Simulation summary

With HSE06, we obtain for Rb$_{2}$CaCl$_{2}$I$_{2}$ [I4/mmm] ((001)-plane biaxial strain: -1%) a calculated direct band gap of 5.230 eV.
Experimentally, LaH2 (Fm-3m) has a volume of 15.00 Å³/atom (diffraction). With MS-PBEl, we obtain for fluorite-type LaH2 [Fm-3m] a volume of 15.1 Å^3/atom.